DFT results

MgGaPSe in R3m, rhombohedral was studied in HSE, where its calculated minimum direct band gap equals 2.34 eV and its calculated Eg^SOC equals 2.29 eV.
Within r²SCAN+rVV10, CsTcO2F4 in Cm, monoclinic is found to have a calculated minimum direct band gap of 2.75 eV.
Sr4Ti3Nb2O15 in R-3m, rhombohedral was studied in HSE, where its calculated minimum direct band gap equals 3.19 eV and its calculated Eg^SOC equals 3.09 eV.
Within HSE, Cs2LiAlAs2 in Cmce, orthorhombic is found to have a calculated minimum direct band gap of 1.96 eV.
In experiments on Cd0.5Zn0.5Se0.5S0.5 (wurtzite, P63mc), the band gap is 2.45 eV (film, 300 K, optical transmission) and the band gap is 2.43 eV (film, 300 K, optical transmission). Within HSE, ordered Cd0.5Zn0.5Se0.5S0.5 in Pca21, orthorhombic is found to have a calculated minimum direct band gap of 2.24 eV and a calculated Eg^SOC of 2.16 eV.
potassium sulfide (K2S) in P-62m, hexagonal was studied in HSE, where its calculated minimum direct band gap equals 3.13 eV.
Within r²SCAN, ordered Ge0.2Si0.8C in I-4, tetragonal is found to have a calculated minimum direct band gap of 2.40 eV.
Experiment gives MnS (Fm-3m) a density of 3.99 g/cm³ (cubic, theoretical density). Within HSE, α-manganese sulfide in Fm-3m, cubic is found to have a calculated minimum direct band gap of 3.53 eV, a D_calc of 4.10 g/cc and an energy relative to competing phases of 41 meV/atom.
As measured, SnSe2 (CdI2 type, P-3m1) has a smallest direct gap of 1.62 eV (single crystal, 300 K, forbidden direct transitions, optical absorption edge). tin diselenide (SnSe2) in Pnma, orthorhombic was studied in r²SCAN, where its calculated minimum direct band gap equals 1.07 eV.
TiGeO4 in Cmcm, orthorhombic was studied in HSE, where its calculated minimum direct band gap equals 3.37 eV.
Within HSE, potassium oxalate (K2C2O4) in Pbam, orthorhombic is found to have a calculated minimum direct band gap of 4.39 eV.
BeSiP2 in Pna21, orthorhombic was studied in HSE, where its calculated minimum direct band gap equals 2.06 eV.
Be3BN3 in R3m, rhombohedral was studied in HSE, where its calculated minimum direct band gap equals 7.54 eV.
Within HSE, Li7Sr8Mg3Ga8Al14N31 in P1, triclinic is found to have a calculated minimum direct band gap of 3.26 eV and a calculated Eg^SOC of 3.20 eV.
BaSrLaAlS5 in Ima2 was studied in HSE, where its calculated minimum direct band gap equals 3.07 eV, its D_calc equals 4.15 g/cc and its energy relative to competing phases equals 2 meV/atom.
Within HSE, Ca2FeGaO6 in P21/c is found to have a calculated minimum direct band gap of 2.09 eV.